Computed values

| crystal | space group | case | theory | average volume per atom [Å³/atom] | experiment |
|---|---|---|---|---|---|
| orthorhombic BaPbHf$_2$O$_6$ | Pmm2 | ε_[001] = +1.6%, uniaxial | SCAN | 14.3 | - |
| orthorhombic Sc$_4$InN$_5$ | Immm | - | DFT-PBE | 11.8 | - |
| hexagonal Ta$_3$Co$_3$GeSi$_2$ | P-6 | - | DFT (LDA) | 13.0 | - |
| trigonal PbCdSnH$_2$ | P3m1 | - | DFT-PBEsol | 18.6 | - |
| orthorhombic GeTiO$_4$ | Cmmm | - | SevenNet-0 (machine-learned potential) | 10.3 | - |
| tetragonal SbAlP$_2$ | P-4m2 | - | SevenNet-l3i5 (machine-learned potential) | 25.1 | - |
| trigonal Ag$_5$SnPbO$_6$ | P312 | ε_[11-20] = -0.75%, uniaxial | DFT-PBE | 15.3 | - |
| CSi7 | Amm2 | +1% uniaxial strain along [010] | Tersoff (force field) | 17.2 | - |
| cubic rubidium lead fluoride | Pm-3m | P = 2 GPa | DFT-PBEsol | 21.0 | - |
| tetragonal CoAgCuAl | I-4m2 | - | PET-OMat-S (machine-learned potential) | 13.6 | - |
| hexagonal strontium manganite | P6$_3$/mmc | FM spin arrangement | DFT-PBE | 12.7 | - |
| tetragonal Sr$_2$YNi$_3$O$_8$ | P4/mmm | - | PBE+U | 12.1 | - |
| trigonal NbSiC$_2$ | P3m1 | ε_[0001] = -2.4%, uniaxial | PET-MAD-S 1.6 (machine-learned potential) | 12.1 | - |
| cubic TiNbCo$_4$ | F-43m | - | SevenNet-l3i5 (machine-learned potential) | 12.5 | - |
| cubic Fe$_{20}$In$_3$C$_6$ | Fm-3m | - | DFT-PBE | 10.6 | - |
| KNbSe2 | P63/mmc | -3% biaxial strain in the (0001) plane | DFT-PBEsol | 21.1 | unstrained KNbSe2 (P63/mmc): volume 22.34 Å³/atom (diffraction) |
| cubic germanium nitride | I-43d | - | DFT-PBE | 11.9 | - |
| 4H-germanium | - | P = 8 GPa | DFT-PBEsol | 20.7 | Ge (Fd-3m) at ambient pressure: volume 22.64 Å³/atom (298 K, diffraction) |
| SrIn2TiO6 | R32 | - | BLYP | 14.6 | - |
| orthorhombic BaCaSn$_2$O$_6$ | Amm2 | - | rigid-ion Morse (force field) | 13.5 | - |
| Zn8S7Te | P3m1 | -1.2% uniaxial strain along [11-20] | DFT-PBEsol | 20.1 | - |
| trigonal CaH$_{12}$O$_6$Br$_2$ | P321 | - | SevenNet-l3i5 (machine-learned potential) | 11.2 | volume 11.04 Å³/atom (diffraction) |
| monoclinic ruthenium tetroxide | C2/c | - | DFT (LDA) | 12.7 | - |
| ScTiC2 | R-3m | -1% uniaxial strain along [0001] | SevenNet-l3i5 (machine-learned potential) | 11.3 | - |